We ran PET-MAD-S 1.6 (machine-learned potential) on CrB-type YGe and found that its V/N is 22.9 Å3/atom. We ran r2SCAN+rVV10 on LaAc in P4/mmm (remark: doubtful: the cell and its end members may not have kept one structure) and found that its mixing energy relative to Ac and La in the Fm-3m structure is 4.509 meV per atom. When neutral silicon on the tin site in trigonal SnSi₃ in No. 164 (32-atom cell, Sn-rich growth conditions) is calculated with GGA-PBE (remark: doubtful: it includes the strain energy of another functional's geometry), the defect formation energy is -0.83 eV. We ran MACE-MPA-0 (machine-learned potential) on orthorhombic Ge₂N₂O in No. 44 and found that its formation enthalpy is -0.61 eV/atom. When a (001) slab of NaTl (film thickness ~8 Å) is calculated with LDA (VWN), the electronic DOS in a window of about ±0.2 eV centered on the Fermi energy is 0.670 states/eV per atom. We ran EAM (force field) on the (11-20) surface of Ti2Co3Al3 in R3m (6.9 Å film) and found that its surface energy is 1.37 J m-2. When monoclinic Th₂SeS₅ in No. 6 is calculated with rVV10, the hole effective mass (harmonic mean over directions) is 1.273 m_0. We ran HSE06@PBE on the (010) surface of K2PtS2 in Immm (6.9 Å film) and found that its theoretical lowest direct band-gap energy E_dir is 2.664 eV. Experimentally, BaFe2As2 (I4/mmm) has a volume of 20.43 Å³/atom (293 K, diffraction). When tetragonal BaFe₂As₂ in No. 139 is calculated with CHGNet 0.3.0 (machine-learned potential), the V/N is 20.1 Å3/atom. We ran GGA-PBE on BaSrHfTiO6 in Pmm2 and found that its ρ is 6.606 g/cc, its mean nearest-neighbor separation is 2.123 Å, its unit-cell parameter a is 5.735 Å, its lattice parameter b is 5.740 Å, its c-axis length is 4.179 Å and its average nearest-neighbor distance around Ti (CN = 6) is 2.019 Å. We ran PET-OMat-S (machine-learned potential) on the (110) face of orthorhombic VW₂Si₆ in No. 71 (8.8 Å thin film) and found that its surface energy is 2.13 J m-2. When the (100) face of tetragonal HfCoNiSi₂ in No. 119 (7.4 Å thin film) is calculated with GGA-PBE, the electronic DOS in a window of about ±0.2 eV centered on the Fermi energy is 0.805 states/eV per atom. When a freestanding sheet of rhombohedral BiNbC₂ in No. 160 (1 ML) is calculated with GGA-PBE (remark: doubtful), the electron affinity is 5.03 eV. When rhombohedral LiInS₂ in No. 160 is calculated with MACE-MPA-0 (machine-learned potential), the frequency of the lowest Γ-point optical mode (negative values denote imaginary frequencies) is 72.48 cm^-1. When orthorhombic GaAlN₂ in No. 31 is calculated with GGA-PBE, the V/N is 11.2 Å3/atom. When YSc2Al2N5 in C2/m is calculated with revTPSS, the hole effective mass (harmonic mean over directions) is 0.415 m_0. When monoclinic Sn₃SiO₈ in No. 5 is calculated with GGA-PBE, the average nearest-neighbor distance around Sn (CN = 4) is 1.974 Å. When a (001) slab of K (roughly 8 Å in thickness, outermost K sites occupied by Li) is calculated with GGA-PBEsol (remark: doubtful), the electronic DOS in a window of about ±0.2 eV centered on the Fermi energy is 0.923 states/eV per atom. When a sheet of Si3H (with Br for the outermost H) is calculated with GGA-PBEsol, the theoretical lowest direct band-gap energy E_dir is 1.412 eV. When a neutral germanium monovacancy in Heusler LiPd₂Ge in No. 225 (supercell size: 32 atoms) is calculated with r2SCAN meta-GGA, the average outward relaxation of the first-neighbor shell around the defect is 0.031 Å and the largest displacement of a host atom is 0.048 Å. When the (11-20) face of rhombohedral Sb in No. 166 (19.5 Å thin film) is calculated with PW91 (remark: doubtful), the electronic DOS in a window of about ±0.2 eV centered on the Fermi energy is 0.200 states/eV per atom. We ran vdW-DF2 on a freestanding sheet of Janus SnSSe in No. 156 (N = 5 layers) (remark: doubtful) and found that its IP is 6.52 eV. When a silicon-on-gallium substitution (site 2 of 2) in rhombohedral In₂Ga₂P₃As in No. 160 (1 in every 8 substituted) is calculated with r2SCAN meta-GGA, the unit-cell parameter a is 4.060 Å, the c-axis length is 39.66 Å, the average nearest-neighbor distance at the 4-coordinate dopant site is 2.344 Å and the change in cell volume per atom is 0.066 %. When orthorhombic Ti₂V₂Si₃Ge in No. 42 is calculated with GGA-PBEsol, the average nearest-neighbor distance around Si (CN = 12) is 2.709 Å.